Simulation summary

wurtzite-type AlN with magnesium substituted on 16.7% and zirconium on 16.7% of the cation sites, (0001) film, biaxial strain ε = +2%, one quasi-random cation arrangement in an Al32Mg8Zr8N48 cell | DFT-LDA (remark: not checked against measurements) | lattice parameter a: 3.291 Å | cell length c: 4.855 Å
wurtzite AlN with Zn on 4.17% of the cation sites and O on 4.17% of the anion sites, zero external stress, random alloy modelled by one Al46Zn2N46O2 SQS | r2SCAN meta-GGA (remark: not checked against measurements) | lattice parameter a: 3.112 Å | cell length c: 4.989 Å
wurtzite-type GaN with calcium substituted on 8.33% and silicon on 8.33% of the cation sites, (0001) film, biaxial strain ε = -2%, one quasi-random cation arrangement in a Ga40Ca4Si4N48 cell | r2SCAN meta-GGA (remark: not checked against measurements) | lattice parameter a: 3.144 Å | cell length c: 5.284 Å
layered hexagonal (held flat) GaN with Zn on 12.5% of the cation sites and Mo on 4.17% of the cation sites, stress-free, one quasi-random Ga40Zn6Mo2N48 cell | DFT-LDA (remark: not checked against measurements) | lattice parameter a: 3.289 Å | cell length c: 4.701 Å
8-formula-unit BaTiO3 perovskite supercell with 1 Ge substituted for Ti, relaxed to zero stress, R3m symmetry, referred to the pseudocubic cell with a ≤ b ≤ c | DFT (PBEsol) (remark: not checked against measurements) | lattice parameter a: 3.974 Å | unit-cell dimension b: 3.974 Å | unit-cell dimension c: 3.974 Å | V_cell/Z: 62.77 Å3 | mean interoctahedral B–X–B bond angle: 174.4 ° | maximum deviation from 90° of the angles between lattice vectors: 0.1 °
Fe-substituted polar orthorhombic Hf0.5Zr0.5O2 with Fe on 18.8% of cation sites and 4.69% of the O sites vacant to compensate it, zero external stress, random alloy modelled by one Hf13Zr13Fe6O61 SQS | DFT-LDA (remark: not checked against measurements) | lattice parameter a: 5.148 Å | cell length b: 4.970 Å | cell length c: 4.995 Å
hafnium nitride [#225] | DFT (PBEsol) | lattice parameter a: 4.504 Å; vs expt.: a = 4.52 Å (experimental value quoted from Structure Reports)
Lu-doped rocksalt Al0.67Sc0.33N with 8.33% of the cation sites substituted, zero external stress, random alloy modelled by one Al28Sc16Lu4N48 SQS | r2SCAN meta-GGA (remark: not checked against measurements) | lattice parameter a: 4.288 Å
ZnO, layered hexagonal, buckling suppressed by constraint, Mg dopant on 66.7% of cation sites, zero external stress, random alloy modelled by one Mg32Zn16O48 SQS | DFT (PBEsol) (remark: not checked against measurements) | lattice parameter a: 3.475 Å | cell length c: 4.261 Å
ZnO in the B4 (wurtzite) structure, σ = 0 | DFT (PBEsol) | lattice parameter a: 3.229 Å | cell length c: 5.214 Å
La-substituted polar orthorhombic Hf0.5Zr0.5O2 with La on 12.5% of cation sites and 3.12% of the O sites vacant to compensate it, (001) film, biaxial strain ε = 0%, one quasi-random cation arrangement in a Hf14Zr14La4O62 cell | DFT-LDA (remark: not checked against measurements; the polar phase is strongly distorted) | lattice parameter a: 5.228 Å | cell length b: 5.067 Å | cell length c: 5.112 Å
8-formula-unit SrTiO3 perovskite supercell with 1 Si substituted for Ti, relaxed to zero stress, R-3 symmetry, referred to the pseudocubic cell with a ≤ b ≤ c | DFT-LDA (remark: not checked against measurements) | lattice parameter a: 3.827 Å | unit-cell dimension b: 3.827 Å | unit-cell dimension c: 3.827 Å | V_cell/Z: 56.04 Å3 | mean interoctahedral B–X–B bond angle: 172.1 ° | maximum deviation from 90° of the angles between lattice vectors: 0.1 °
anatase TiO2 with 4 Ti replaced by Ta and 1 Ti vacancy per 16 f.u., lowest-energy configuration in the search, zero-stress geometry, symmetry P-4m2, a ≤ b along the parent anatase axes | r2SCAN+rVV10 (remark: not checked against measurements) | lattice parameter a: 3.833 Å | unit-cell dimension b: 3.833 Å | unit-cell dimension c: 9.452 Å | V_cell/Z: 34.72 Å3
anatase TiO2 with 1 Dy for Ti and 1 Ta for Ti in 8 formula units, lowest arrangement found, stress-free, space group P1, the ideal anatase cell's axes a ≤ b | DFT (PBEsol) (remark: not checked against measurements) | lattice parameter a: 3.783 Å | unit-cell dimension b: 3.842 Å | unit-cell dimension c: 10.102 Å | V_cell/Z: 36.71 Å3 | maximum deviation from 90° of the angles between lattice vectors: 0.4 °
wurtzite GaN with Lu on 16.7% of the cation sites, (0001) film at +3% biaxial strain, one quasi-random Ga40Lu8N48 cell | r2SCAN+rVV10 (remark: not checked against measurements) | lattice parameter a: 3.363 Å | cell length c: 5.106 Å
4-formula-unit SrTiO3 perovskite supercell with 1 Ge substituted for Ti, relaxed to zero stress, P4/m symmetry, referred to the pseudocubic cell with a ≤ b ≤ c | r2SCAN+rVV10 (remark: not checked against measurements) | lattice parameter a: 3.869 Å | unit-cell dimension b: 3.869 Å | unit-cell dimension c: 3.875 Å | V_cell/Z: 58.01 Å3 | mean interoctahedral B–X–B bond angle: 176.8 °
cubic zinc-blende AlN with 33.3% of the cations substituted by Ga, zero external stress, random alloy modelled by one Al32Ga16N48 SQS | DFT (PBEsol) | lattice parameter a: 4.417 Å
NaCl-type GaN with Si on 6.25% of cation sites, compensated by 2.08% cation-site vacancies, zero external stress, random alloy modelled by one Ga44Si3N48 SQS | DFT-LDA (remark: not checked against measurements) | lattice parameter a: 4.166 Å
wurtzite-type GaN with strontium substituted on 12.5% and tin on 12.5% of the cation sites, zero external stress, random alloy modelled by one Ga36Sr6Sn6N48 SQS | r2SCAN meta-GGA (remark: not checked against measurements) | lattice parameter a: 3.328 Å | cell length c: 5.361 Å
random diamond-cubic Si0.833Ge0.167 alloy | r2SCAN meta-GGA | lattice parameter a: 5.478 Å | average Ge-Ge nearest-neighbor distance: 2.438 Å | ⟨d(Ge-Si)⟩: 2.396 Å | average Si-Si nearest-neighbor distance: 2.360 Å
Ce-doped polar orthorhombic Hf0.5Zr0.5O2 (Pca2₁) with Ce on 6.25% of cation sites, (001) film, biaxial strain ε = +1%, one quasi-random cation arrangement in a Hf15Zr15Ce2O64 cell | DFT-LDA (remark: not checked against measurements) | lattice parameter a: 5.267 Å | cell length b: 5.075 Å | cell length c: 5.008 Å
Ga3RuY [#221] | r2SCAN meta-GGA | lattice parameter a: 6.388 Å
Sc-doped wurtzite AlN with Sc on 16.7% of cation sites, (0001) film, biaxial strain ε = -2%, one quasi-random cation arrangement in an Al40Sc8N48 cell | DFT (PBEsol) (remark: not checked against measurements) | lattice parameter a: 3.123 Å | cell length c: 5.086 Å
AlN in the flat-layer P6_3/mmc-type hexagonal structure (planarity imposed), with Li on 16.7% and V on 16.7% of cation sites, zero external stress, random alloy modelled by one Al32Li8V8N48 SQS | r2SCAN meta-GGA (remark: not checked against measurements; an electronic state is unsure) | lattice parameter a: 3.317 Å | cell length c: 4.149 Å
Ba-substituted polar orthorhombic HfO2 with Ba on 9.38% of cation sites and 4.69% of the O sites vacant to compensate it, zero external stress, random alloy modelled by one Hf29Ba3O61 SQS | DFT (PBEsol) (remark: not checked against measurements; a more distorted form of the stress-free polar phase is lower) | lattice parameter a: 5.275 Å | cell length b: 5.053 Å | cell length c: 5.133 Å
Sc/V co-substituted rutile TiO2 (1 Sc and 1 V per 8 f.u., each replacing one Ti), minimum-energy configuration among those examined, no residual stress, sp. gr. P1, rutile parent-cell axes (a ≤ b) | DFT (PBEsol) (remark: not checked against measurements) | lattice parameter a: 4.629 Å | unit-cell dimension b: 4.634 Å | unit-cell dimension c: 2.958 Å | V_cell/Z: 31.72 Å3 | maximum deviation from 90° of the angles between lattice vectors: 0.7 °
hexagonal WC [P-6m2] | r2SCAN meta-GGA | lattice parameter a: 2.913 Å | cell length c: 2.836 Å; vs expt.: a = 2.91, c = 2.84 Å (hexagonal)
Al0.75Sc0.25N, layered hexagonal, buckling suppressed by constraint, Ga dopant on 8.33% of cation sites, film constrained in plane to the (0001) net of the wurtzite phase, equibiaxial strain +1%, alloy modeled by one Al32Sc12Ga4N48 SQS | r2SCAN meta-GGA (remark: not checked against measurements) | lattice parameter a: 3.259 Å | cell length c: 4.477 Å
Be-substituted polar orthorhombic ZrO2 with Be on 3.12% of cation sites and 1.56% of the O sites vacant to compensate it, (001) film, biaxial strain ε = -2%, one quasi-random cation arrangement in a Zr31BeO63 cell | DFT-LDA (remark: not checked against measurements) | lattice parameter a: 5.104 Å | cell length b: 4.934 Å | cell length c: 5.101 Å
zinc blende AlN with Zn on 8.33% of the cation sites and V on 4.17% of the cation sites, stress-free, one quasi-random Al42Zn4V2N48 cell | DFT (PBEsol) (remark: not checked against measurements) | lattice parameter a: 4.397 Å
wurtzite AlN with Zn on 8.33% of the cation sites and Hf on 8.33% of the cation sites, (0001) film at +1% biaxial strain, one quasi-random Al40Zn4Hf4N48 cell | r2SCAN meta-GGA (remark: not checked against measurements) | lattice parameter a: 3.197 Å | cell length c: 4.979 Å
Al0.67Sc0.33N, layered hexagonal, buckling suppressed by constraint, B dopant on 16.7% of cation sites, film constrained in plane to the (0001) net of the wurtzite phase, equibiaxial strain +3%, alloy modeled by one Al24Sc16B8N48 SQS | DFT (PBEsol) (remark: not checked against measurements) | lattice parameter a: 3.319 Å | cell length c: 4.551 Å